Computed values

compound, symmetry, case, functional, remark, highest-frequency Γ mode without LO–TO splitting [cm-1], experiment
SrCaAg2P2, P-3m1, -, PET-OMAD-S (machine-learned potential), without LO-TO splitting, 264, -
Ge8 Pb1 Si3, "P3m1, #156", +1.5% shear strain between [1-100] and [11-20], GFN1-xTB (tight binding), without LO-TO splitting, 374, -
Cd2 Hg2 Te5 Zn1, "Imm2, #44", -, PBEsol, without LO-TO splitting, 173, -
Ag5 Ba2 Bi1 S1 Se5, "Cm, #8", -, r²SCAN, without LO-TO splitting, 230, -
Cd1 K1 Li1 S2, "P2/c, #13", -, MACE-MPA-0 (machine-learned potential), without LO-TO splitting, 625, -
Zn6SeSTe4, I222, -1.6% biaxial strain in the (010) plane, HSE06, without LO-TO splitting, 271, -
Cd1 F6 Pb1, "R-3, #148", -, r²SCAN, without LO-TO splitting, 541, -
Ge7 Sn1, "I-42m, #121", -, r²SCAN, without LO-TO splitting, 284, "Ge0.875Sn0.125 (alloy, diamond cubic, biaxially strained, Fd-3m): highest zone-centre phonon 291.1 cm⁻¹ (film, 300 K, Raman spectroscopy)"
Ag1 Ta2, "P4/nmm, #129", -, EAM (force field), doubtful: it relaxed to a cell whose proportions differ from the given one's by over 8%; without LO-TO splitting, 153, -
Ca4 Cl5 P1, "C2/m, #12", -, PBEsol, without LO-TO splitting, 294, -
H1 I2 Rb1, "I4/mcm, #140", -, MACE-MPA-0 (machine-learned potential), without LO-TO splitting, 853, -
rock-salt TiC, -, "+1.5% uniaxial strain along [110], other dimensions held", GFN1-xTB (tight binding), without LO-TO splitting, 378, -
ZnInGaGeN4, Pm, on the lattice of ZnInGaSnN4, PBEsol, without LO-TO splitting, 660, -
C2 Hg1 N2 Te2, "P2_1/c, #14", -, LDA, without LO-TO splitting, 2148, -
Ni1 Ti2 V3, "R-3m, #166", -, MACE-MPA-0 (machine-learned potential), without LO-TO splitting, 242, -
Hg2 Se1 Te2 Zn1, "Imm2, #44", "-3.6% uniaxial strain along [100], other dimensions held", Stillinger-Weber (force field), without LO-TO splitting, 305, -
Bi1 I1 Zn1, "Cmcm, #63", +1.6% uniaxial strain along [001], BEEF-vdW, without LO-TO splitting, 174, -
I6 Na1 Rb1 Te1, "P312, #149", -, r²SCAN, without LO-TO splitting, 166, -
Au1 C1 Sc2 Ti1, "P4/mmm, #123", at 4 GPa, PET-OMat-S (machine-learned potential), without LO-TO splitting, 551, -
Br6 In1 Rb2 Sc1, "R-3, #148", -, optPBE-vdW, without LO-TO splitting, 214, -
Ge1 Si1, "R-3m, #166", -, Tersoff (force field), without LO-TO splitting, 507, "Si0.5Ge0.5 (diamond-type random alloy, Fd-3m): highest zone-centre phonon 490 cm⁻¹ (film, 300 K, Raman scattering)"
Zr3IrAu2Zn3, P-62m, -, PBEsol, without LO-TO splitting, 221, -
In3GaAs3Sb, R3m, -, PET-OMat-S (machine-learned potential), without LO-TO splitting, 233, -
Cr1 Ir3 Mn3 V1, "P-6m2, #187", -1% uniaxial strain along [11-20], PBEsol, without LO-TO splitting, 296, -
Mg4 Rb1 Sr1, "F-43m, #216", -, r²SCAN, without LO-TO splitting, 202, -
Ga1 Hf2 Mn3, "R-3m, #166", +1% biaxial strain in the (0001) plane, PET-OMat-S (machine-learned potential), without LO-TO splitting, 334, -
Mg3CdTe4, P-4m2, -, PET-OMAD-S (machine-learned potential), without LO-TO splitting, 274, -
Ba2CuNiO4, C2/m, -3% biaxial strain in the (001) plane, r²SCAN, without LO-TO splitting, 590, -
Ag2 Hg1 S4 Sn1, "I-42m, #121", +0.5% uniaxial strain along [001], PBEsol, without LO-TO splitting, 327, -
Mo1 Nb1 P3 V1, "R3, #146", -, HSE06, without LO-TO splitting, 428, -
chalcopyrite CuInS2, "I-42d, #122", -3% biaxial strain in the (100) plane, PET-MAD-S 1.6 (machine-learned potential), without LO-TO splitting, 325, unstrained CuInS2 (I-42d): highest zone-centre phonon 328 cm⁻¹ (infrared spectroscopy)
GeSi3O8, Cmmm, -, PBEsol, without LO-TO splitting, 899, -